Calculated properties

Ba2Pt [R-3m] by PBEsol => electron–phonon coupling constant times mean square phonon energy 9 meV², logarithmic average phonon frequency ω$_{log}$ 6.4 meV
Tl3SbS3 [R3m] by HSE06 => calculated electronic band gap 1.11 eV [lab value: band gap = 1.78 eV (optical spectroscopy)]
orthorhombic ZrO$_{2}$ [Pnma] by r²SCAN+rVV10 => rigidity modulus 88.6 GPa, elastic modulus (E) 227 GPa [lab value: ZrO2 (monoclinic, P21/c): shear modulus = 96.3 GPa (polycrystal, 298 K); ZrO2 (phase not stated): Young's modulus = 205 GPa (298 K)]
orthorhombic BaMg$_{2}$Se$_{3}$ [Immm] by r²SCAN+rVV10 => net magnetization 0.00 Bohr magnetons per atom
rhombohedral ThZrP$_{2}$ [R$\bar{3}$m] by isotropic Eliashberg theory in PBEsol => superconducting transition temperature from isotropic Eliashberg theory 0.0 K
monoclinic SbOCl [P2$_{1}$/m] by the Bethe-Salpeter equation (on r²SCAN's bands) => Bethe-Salpeter binding energy E$_{b}$ of the first singlet exciton 0.377 eV, energy of the first bright exciton relative to the lowest singlet exciton 0.000 meV, total oscillator strength of the lowest bright exciton 1.98 per nm³, first bright exciton's oscillator strength in its most strongly absorbed polarisation 6.0 per nm³
NiP4 [P21] by r2SCAN => atomic volume 16.4 Å3/atom
cubic CuGaGe [F$\bar{4}$3m] by r2SCAN => atomic volume 16.3 Å3/atom
tetragonal BaNd$_{2}$S$_{4}$ [I$\bar{4}$2d] by r2SCAN => largest principal value of the r2SCAN BTE lattice thermal conductivity tensor at room temperature 1.31 W/m-K, mean free path above which phonons carry half of the heat at room temperature (Boltzmann transport, r²SCAN) 16.7 nm, isotopically pure average lattice thermal conductivity at room temperature (r2SCAN, BTE) 1.30 W/m-K, fractional four-phonon contribution to the inverse lifetime of heat-carrying phonons at room temperature from Boltzmann transport theory at the r2SCAN level 7 %
tetragonal KAgSe [P4/nmm] by r²SCAN+rVV10 => ε$_{s}$ 12.1
LiGaO2 [I-42d] by r2SCAN => conduction-band effective mass 0.42 m0
hexagonal LiBeSi [P6$_{3}$/mmc] by r2SCAN => ρ 1.93 g/cm^3, E$_{coh}$ 3.34 eV/atom, total density of states (TDOS) at E$_{F}$ 0.209 per eV per atom